DFT results

Fr2KV3F12 in R-3
functional: r2SCAN+U
spacing between the uppermost valence band and the next one of like spin: 0.00 eV

Mg2P2Se6 in R-3
functional: r2SCAN+rVV10
bulk modulus K: 28 GPa

VRuIrGa in F-43m
functional: DFT (r2SCAN)
interband imaginary permittivity ε″ at 3 eV: 32
interband imaginary permittivity ε″ at 5 eV: 11

Ge5F12 in P21/c
functional: r2SCAN+rVV10
stiffness matrix element C44: 13.1 GPa
stiffness matrix element C55: 19.3 GPa
stiffness matrix element C66: 20.1 GPa
stiffness matrix element C15: 10.8 GPa
stiffness matrix element C25: 1.4 GPa
stiffness matrix element C35: -7.2 GPa

NH4Te2 in I-42m
functional: r2SCAN+rVV10
DOS at E_F: 0.12 per eV per atom

SrLa2Pd4Ge4 in Immm
functional: DFT (r2SCAN)
occupation n_4s per Ge atom: 1.4
DOS-weighted average of E − E_F over occupied Ge 4s states: -8.69 eV
occupation n_4p per Ge atom: 3.0
DOS-weighted average of E − E_F over occupied Ge 4p states: -2.61 eV

K2CaSi4O10 in P-1
functional: DFT (r2SCAN)
closest Si–O contact distance: 1.57 Å
closest Ca–O contact distance: 2.24 Å
closest K–O contact distance: 2.59 Å

TiV3Ru4 in Pmmm
functional: DFT (r2SCAN)
average Bader charge of Ti: 1.45 e
average Bader charge of V: 1.11 e
average Bader charge of Ru: -1.19 e

KNa4GeAs3 in Pnma
functional: r2SCAN+rVV10
band-gap shift per unit pressure: -41.5 meV/GPa
calculated volumetric deformation potential of the energy gap: 1.13 eV
calculated hydrostatic deformation potential of the lowest direct gap (dE/d ln V): 0.33 eV
bulk modulus: 27.2 GPa

Cs3AlP2 in P2_1/c
functional: r2SCAN+rVV10
volume: 37.3 Å3/atom
experiment: volume 37.80 Å³/atom (diffraction)

C14H16N6O4 in P2_1
functional: r2SCAN+rVV10
hole effective mass along a: 1.1 m₀

Rb2VBr4 in I4/mmm
functional: r2SCAN+U+rVV10
occupation n_4p per Rb atom: 6.0
occupied Rb 4p band center relative to the valence band maximum: -10.41 eV
occupation n_3d per V atom: 3.7
occupied V 3d band center relative to the valence band maximum: -0.88 eV
occupation n_4p per Br atom: 5.6
occupied Br 4p band center relative to the valence band maximum: -2.50 eV